## K2NiPdF6 in Pmn21
r2SCAN+U results
formation enthalpy: -2.4 eV atom⁻¹

## Li7Sc3Zr3S13 in P3m1
DFT (r2SCAN) results
formation enthalpy: -1.8 eV atom⁻¹

## Ca2NiGe2 in C2/c, no spin
DFT (r2SCAN) results
formation enthalpy: -0.5 eV atom⁻¹

## Sm3Y2CuBi3 in P63/mcm
DFT (r2SCAN) results
formation enthalpy: -0.8 eV atom⁻¹

## V2SiB2 in Pmmn, no spin
DFT-PBE results
formation enthalpy: -0.7 eV atom⁻¹

## V3TeI7 in Cm
r2SCAN+U+rVV10 results
formation enthalpy: -0.5 eV atom⁻¹

## ZnIn2Se4 in I-4
hybrid DFT (HSE06) results
formation enthalpy: -0.7 eV atom⁻¹

## Tl2Cd3Se4 in P-3m1
r2SCAN+rVV10 results
formation enthalpy: -0.6 eV atom⁻¹

## BeB2C4 in Cm
DFT (r2SCAN) results
formation enthalpy: 0.0 eV atom⁻¹

## MnCoGa2 in P-3m1
DFT (r2SCAN) results
formation enthalpy: -0.2 eV atom⁻¹

## SbCH3Cl2 in P21/m
r2SCAN+rVV10 results
formation enthalpy: -0.5 eV atom⁻¹

## AlSbF6 in R-3
DFT (r2SCAN) results
formation enthalpy: -3.1 eV atom⁻¹

## RaOs2O6 in Fd-3m
hybrid DFT (HSE06) results
formation enthalpy: -1.4 eV atom⁻¹

## Cs3Cd8Sn in I-4m2
DFT (r2SCAN) results
formation enthalpy: -0.1 eV atom⁻¹

## CoRhF6 in P-1
r2SCAN+U results
formation enthalpy: -2.0 eV atom⁻¹

## LuCuSe2 in P3m1
DFT (r2SCAN) results
formation enthalpy: -1.4 eV atom⁻¹

## FeNbMoO7 in R3
DFT (r2SCAN) results
formation enthalpy: -2.2 eV atom⁻¹

## Ti2Ta3Ru5 in R-3m
DFT-PBE results
formation enthalpy: -0.5 eV atom⁻¹

## Na2LiGaAs2 in Cmce
DFT (r2SCAN) results
formation enthalpy: -0.7 eV atom⁻¹

## Ti6Sb2H in P-4m2
DFT (r2SCAN) results
formation enthalpy: -0.5 eV atom⁻¹

## BaZrO3 (BZO) in P63/mmc
DFT (r2SCAN) results
formation enthalpy: -3.5 eV atom⁻¹
experimental value: BaZrO3 (Pm-3m): formation enthalpy -1780 kJ/mol (298 K, Barin's thermochemical tables)

## Sr2GaTaO6 in R-3
DFT (r2SCAN) results
formation enthalpy: -3.1 eV atom⁻¹

## Pb2AuBr3F2 in Cmcm
r2SCAN+rVV10 results
formation enthalpy: -1.4 eV atom⁻¹

## Li2CoCl4 in Imma
r2SCAN+rVV10 results
formation enthalpy: -1.7 eV atom⁻¹

## MgBe5P4 in P2/m
DFT (r2SCAN) results
formation enthalpy: -0.4 eV atom⁻¹

## Ca3NiTcO6 in R-3c
DFT (r2SCAN) results
formation enthalpy: -2.4 eV atom⁻¹

## MgTiNi2Sb2 in I-42d
DFT-PBE results
formation enthalpy: -0.6 eV atom⁻¹

## AgFeF4 in R-3
DFT (r2SCAN) results
formation enthalpy: -2.1 eV atom⁻¹

## Rb2Ni5Se5 in Pmmm
DFT (r2SCAN) results
formation enthalpy: -0.5 eV atom⁻¹

## MnAlSi in P4/nmm
DFT-PBE results
formation enthalpy: -0.3 eV atom⁻¹

## Na2(OH)2·3H2O in Cmm2
r2SCAN+rVV10 results
formation enthalpy: -1.2 eV atom⁻¹

## La3AcN2Te3 in Cm
r2SCANh results
formation enthalpy: -1.9 eV atom⁻¹